{"compound": "BaCuRuAs2", "space_group": "I-4m2", "system": "+2% uniaxial strain along [001]", "method": "SevenNet-0 (machine-learned potential)", "volume [Å³/atom]": 21.8}
{"compound": "W2MoS3Se3", "system": "two-dimensional structure, +3.6% uniaxial strain in its plane, at right angles to a shortest lattice vector, other dimensions held", "method": "PBEsol", "remark": "doubtful", "electron affinity [eV]": 3.92}
{"compound": "hexagonal ordered CoCuIn0.5Ga0.5", "space_group": "P-6m2", "method": "PBE", "density [g/cm³]": 8.795, "mean distance to the nearest neighbour [Å]": 2.451, "lattice constant a [Å]": 4.250, "lattice constant c [Å]": 5.183, "mean distance from the Co site to its 14 nearest neighbours [Å]": 2.749}
{"compound": "matlockite-type SrFCl", "space_group": "P4/nmm", "system": "+1.5% uniaxial strain along [100]", "method": "PBEsol", "static permittivity": 8.9, "experimental value": "unstrained SrFCl (P4/nmm): static permittivity = 8.2 (in the basal plane)"}
{"compound": "cubic strontium titanium oxide", "space_group": "Pm-3m", "system": "+3% biaxial strain in the (001) plane", "method": "rigid-ion Morse (force field)", "lowest optical phonon at the zone centre (negative if imaginary) [cm⁻¹]": 154.0}
{"compound": "TiF3 (titanium(III) fluoride)", "system": "two-dimensional structure, -2% biaxial strain in its plane", "method": "WC", "computed band gap [eV]": 0.00}
{"compound": "hexagonal Ba2Ag2CSe", "space_group": "P-6m2", "method": "PET-MAD-S 1.6 (machine-learned potential)", "energy of formation [eV/atom]": -0.18}
{"compound": "trigonal ordered GaSe0.75S0.25", "space_group": "P3m1", "method": "PBEsol+D3", "mean electron mass [m_e]": 0.16}
{"compound": "CoGe2", "space_group": "Cmce", "system": "+1% biaxial strain in the (001) plane", "method": "AM05", "density of states within about 0.4 eV of the Fermi level [states/eV per atom]": 0.427}
{"compound": "GeSi4", "space_group": "R3m", "system": "-2.25% uniaxial strain along [11-20]", "method": "PBEsol", "remark": "doubtful: the gap is so narrow that the bands may be crossed or inverted", "computed band gap [eV]": 0.14, "experimental value": "Si0.8Ge0.2 (alloy, amorphous): optical gap = 1.62 eV (film, hydrogenated (a-Si1-xGex:H), glow discharge)"}
{"compound": "monoclinic Ni3Au3Sn2", "space_group": "Pm", "method": "SCAN", "density of states within about 0.2 eV of the Fermi level [states/eV per atom]": 0.487}
{"compound": "TaNbP2", "space_group": "Imm2", "method": "PBEsol", "volume [Å³/atom]": 15.5}
{"compound": "monoclinic KInP2O7 (potassium indium diphosphate)", "space_group": "C2", "method": "MACE-MPA-0 (machine-learned potential)", "energy of formation [eV/atom]": -2.29}
{"compound": "GaSb3SeTe5", "system": "two-dimensional structure", "method": "GLLB-SC", "computed band gap [eV]": 0.42}
{"compound": "GaB2N2Sb", "space_group": "P3m1", "method": "LDA", "remark": "doubtful: it includes the strain energy of another functional's geometry", "energy of formation [eV/atom]": 0.01}
{"compound": "cubic PtCu", "space_group": "Pm-3m", "system": "at 12 GPa", "method": "PET-OMAD-S (machine-learned potential)", "volume [Å³/atom]": 12.5}
{"compound": "monoclinic ZrSiN2O", "space_group": "Cc", "method": "PBE", "remark": "doubtful", "computed smallest direct gap [eV]": 3.342}
{"compound": "CoMgTi4O8", "space_group": "F-43m", "method": "PET-OMat-S (machine-learned potential)", "remark": "without LO-TO splitting", "top optical phonon [cm-1]": 605}
{"compound": "Ga3Al3N4Sb2", "space_group": "P3m1", "system": "at 8 GPa", "method": "LDA", "volume [Å³/atom]": 13.8}
{"compound": "rhombohedral YAgOSe", "space_group": "R3m", "system": "at 4 GPa", "method": "PBEsol", "volume [Å³/atom]": 17.2}
{"compound": "monoclinic ordered GaP0.75As0.25", "space_group": "Cm", "method": "PBE", "energy of formation [eV/atom]": -0.40}
{"compound": "tetragonal KNaNiF4", "space_group": "I4mm", "system": "-2% uniaxial strain along [110]", "method": "PBEsol", "lattice constant a [Å]": 3.944, "lattice constant c [Å]": 12.38, "density [g/cm³]": 3.395, "mean distance to the nearest neighbour [Å]": 2.106, "shortest distance from Na to its first shell of neighbours [Å]": 2.400, "longest distance from Na to its first shell of neighbours [Å]": 2.839}
{"compound": "hexagonal BAs (boron arsenide)", "space_group": "P63/mmc", "system": "-1% biaxial strain in the (0001) plane", "method": "GFN1-xTB (tight binding)", "remark": "without LO-TO splitting", "top optical phonon [cm-1]": 902, "experimental value": "unstrained BAs (zinc blende, F-43m): highest zone-centre phonon = 697.7 cm⁻¹ (single crystal, Raman spectroscopy)"}
{"compound": "orthorhombic CsAlSeTe", "space_group": "Fmmm", "system": "+3% uniaxial strain along [010]", "method": "optB88-vdW", "computed band gap [eV]": 2.22}
{"compound": "ordered MnPS1.5Te1.5", "system": "two-dimensional structure, +4% biaxial strain in its plane", "method": "PBEsol", "remark": "doubtful", "work function [eV]": 5.02}
{"compound": "tetragonal ZnSnO2", "space_group": "P4mm", "method": "vdW-DF", "volume [Å³/atom]": 19.2}
{"compound": "monoclinic CrI2 (chromium diiodide)", "space_group": "P21", "system": "+1.5% biaxial strain in the (010) plane", "method": "r2SCAN+D3(BJ)", "mean electron mass [m_e]": 1.24}
{"compound": "trigonal ZnAl2", "space_group": "P-3m1", "system": "-3% biaxial strain in the (0001) plane, other dimensions held", "method": "PBE", "mean distance to the nearest neighbour [Å]": 2.741, "shortest distance from Zn to its first shell of neighbours [Å]": 2.741}
{"compound": "PbSrRu2O6", "space_group": "Fm-3m", "system": "on the lattice of BaSrRu2O6", "method": "vdW-DF-cx", "net moment [μB/atom]": 0.33}
{"compound": "orthorhombic ScTaO4 (scandium tantalate)", "space_group": "Cmc21", "system": "-1.2% uniaxial strain along [100]", "method": "r²SCAN", "volume [Å³/atom]": 12.7}
{"compound": "cubic RhAl3", "space_group": "Pm-3m", "system": "-1% uniaxial strain along [111]", "method": "PBEsol", "density of states within about 0.2 eV of the Fermi level [states/eV per atom]": 0.312, "mean Fermi velocity [10⁵ m/s]": 6.199, "energy relative to the unstrained cell [meV/atom]": 0.766, "uniaxial stress, positive in tension [GPa]": -1.694}
{"compound": "trigonal ordered Ge0.25Si0.75C", "space_group": "P3m1", "system": "-1.5% uniaxial strain along [0001]", "method": "PBEsol", "lattice constant a [Å]": 3.120, "lattice constant c [Å]": 10.04, "density [g/cm³]": 4.020, "mean distance to the nearest neighbour [Å]": 1.880, "shortest distance from C to its first shell of neighbours [Å]": 1.857, "longest distance from C to its first shell of neighbours [Å]": 1.969}